In the lab, WCoB (Pnma) shows a volume of 10.20 Å³/atom (diffraction).
Q: What does r2SCAN give for WCoB (space group C2/m)?
A: The volume is 10 Å³ per atom.

Measurements on P2O5 (Pnma) find a volume of 11.69 Å³/atom (diffraction).
Task: estimate the r2SCAN result for P₂O₅ (phosphoric anhydride) (space group C2/c, No. 15).
Answer: volume 9 Å³ per atom

Task: estimate the r2SCAN result for Zr₂AsN₂ (space group C2/c, No. 15).
Answer: volume 16 Å³ per atom

Q: What does r2SCAN give for ThPt₁₂ (space group Immm, No. 71)?
A: The volume is 17 Å³ per atom.